With PET-OMAD-S (machine-learned potential), we obtain for orthorhombic PbAg2SiS2Se2 (Fmm2) a bulk elastic modulus of 50 GPa.
With SevenNet-l3i5 (machine-learned potential), we obtain for rhombohedral NiCo3Ta2 (R-3m) a bulk elastic modulus of 251 GPa.
Calculations on orthorhombic MoTaGe2Si2 (Amm2) with SevenNet-l3i5 (machine-learned potential) yield a bulk elastic modulus of 173 GPa.
Calculations on monoclinic Li2SiSe3 (Cc) with PET-OMat-S (machine-learned potential) yield a bulk elastic modulus of 28 GPa.
With MACE-MPA-0 (machine-learned potential), we obtain for LaTiBN (P4/nmm) a bulk elastic modulus of 134 GPa.
Calculations on YScCu (I4mm) with hybrid DFT (HSE06) yield a bulk elastic modulus of 63 GPa.
With hybrid DFT (HSE06), we obtain for hexagonal IrCsTe2 (P63/mmc) a bulk elastic modulus of 49 GPa.
With MACE-MPA-0 (machine-learned potential), we obtain for orthorhombic Sn2Zn2La3 (Immm) a bulk elastic modulus of 51 GPa.
Calculations on orthorhombic ordered Mg0.5Cd0.5S0.75Te0.25 (Cmmm) with DFT (r2SCAN) yield a bulk elastic modulus of 72 GPa.
With DFT (PBEsol), we obtain for trigonal ordered Cd0.75Hg0.25S0.25Te0.75 (P3m1) a bulk elastic modulus of 44 GPa.
Calculations on WNbGe2 (P-6m2) with PET-OMAD-S (machine-learned potential) yield a bulk elastic modulus of 176 GPa.
With hybrid DFT (HSE06), we obtain for tetragonal In2Co (P4/mmm) a bulk elastic modulus of 103 GPa.
Calculations on K3Cu3Sb2 (R-3m) with DFT (LDA) yield a bulk elastic modulus of 27 GPa.
Calculations on MgCdZn2Se4 (R3m) with MACE-MPA-0 (machine-learned potential) yield a bulk elastic modulus of 48 GPa.
With SevenNet-l3i5 (machine-learned potential), we obtain for tetragonal ordered In0.4Ga0.6Sb (I-4m2) a bulk elastic modulus of 28 GPa.
With DFT (PBEsol), we obtain for monoclinic ordered Mg0.25Cd0.25Hg0.5Se (Pm) a bulk elastic modulus of 50 GPa.
With hybrid DFT (HSE06), we obtain for trigonal AlB2P2Sb (P3m1) a bulk elastic modulus of 112 GPa.
Calculations on chalcopyrite InCuTe2 with PET-OMAD-S (machine-learned potential) yield a bulk elastic modulus of 48 GPa. Measurements on InCuTe2 (I-42d) find a bulk modulus of 45.4 GPa.
With PET-OMat-S (machine-learned potential), we obtain for tetragonal CuRu (I41/amd) a bulk elastic modulus of 204 GPa.
Calculations on tetragonal CdNaCsS2 (I-4m2) with DFT (PBEsol) yield a bulk elastic modulus of 24 GPa.
Calculations on orthorhombic SnZnPAs (I212121) with PET-MAD-S 1.6+D3(BJ) (machine-learned potential) yield a bulk elastic modulus of 64 GPa.
With DFT (PBEsol), we obtain for monoclinic Ag2PtPd5 (P2/m) a bulk elastic modulus of 190 GPa.
With DFT (PBEsol), we obtain for monoclinic ordered ZnSiP1.5Sb0.5 (C2) a bulk elastic modulus of 81 GPa.
With PET-MAD-S 1.6 (machine-learned potential), we obtain for orthorhombic B3N2P (C222) a bulk elastic modulus of 261 GPa.